At the PET-OMAD-S+D3(BJ) (machine-learned potential) level, Sc2GaIn3N6 in C2/m shows an enthalpy of formation of -0.7 eV atom⁻¹.
According to DFT-PBE, W3Si2Ge4 in Fmm2 has an enthalpy of formation of 0.0 eV atom⁻¹.
At the SevenNet-0 (machine-learned potential) level, BaFe2Se3 in Pnma (remark: not the ground state) shows an enthalpy of formation of -0.9 eV atom⁻¹.
According to r²SCAN+D3(BJ), rock-salt RbCl in Fm-3m (remark: doubtful: it includes the strain energy of another functional's geometry) has an enthalpy of formation of -2.3 eV atom⁻¹. Measurements on RbCl (Fm-3m) find a formation enthalpy of -430.5 kJ/mol (298 K).
According to AM05, Cd2TiSnO6 in R3 (remark: doubtful: it includes the strain energy of another functional's geometry) has an enthalpy of formation of -1.8 eV atom⁻¹.
At the PBE+D3(BJ) level, a two-dimensional (2D) nanosheet of VSnS4 in P2/m (1 layer) shows an enthalpy of formation of -0.5 eV atom⁻¹.
According to PW91, tetragonal WSi2 has an enthalpy of formation of -0.3 eV atom⁻¹. In experiments on it, the formation enthalpy is -22.2 kcal/mol, or -0.321 eV/atom (298 K, listed as formation energy).
According to PET-MAD-S 1.6 (machine-learned potential), Al3InGa2P3As3 in Cm has an enthalpy of formation of -0.5 eV atom⁻¹.
At the MACE-MPA-0 (machine-learned potential) level, Sc3BiO6 in R3 shows an enthalpy of formation of -3.1 eV atom⁻¹.
At the MACE-MPA-0 (machine-learned potential) level, CoNi4Si10 in Immm shows an enthalpy of formation of -0.4 eV atom⁻¹.
According to rev-vdW-DF2, a two-dimensional (2D) nanosheet of TaSnS3Se in Pm (1 layer) has an enthalpy of formation of -0.7 eV atom⁻¹.
According to DFT-r2SCAN, Cd3SeS2 in Cmc21 has an enthalpy of formation of -0.8 eV atom⁻¹.
According to DFT (LDA), ferroelectric LiTaO3 (remark: doubtful: it includes the strain energy of another functional's geometry) has an enthalpy of formation of -3.0 eV atom⁻¹. In experiments on it, the formation enthalpy is -1416 kJ/mol (rhombohedral, powder, 298 K, oxide melt solution calorimetry with thermochemical cycle).
According to DFT-PBEsol, 4H-ZnSe in P63mc has an enthalpy of formation of -0.7 eV atom⁻¹. Measurements on ZnSe (F-43m) find a formation enthalpy of -163 kJ/mol, or -0.845 eV/atom (298 K).
At the revPBE level, TiV3Al2C2 in P3m1 (remark: doubtful: it includes the strain energy of another functional's geometry) shows an enthalpy of formation of -0.6 eV atom⁻¹.
According to DFT-PBE, Ti3CoNi2GeSi2 in Pm has an enthalpy of formation of -0.7 eV atom⁻¹.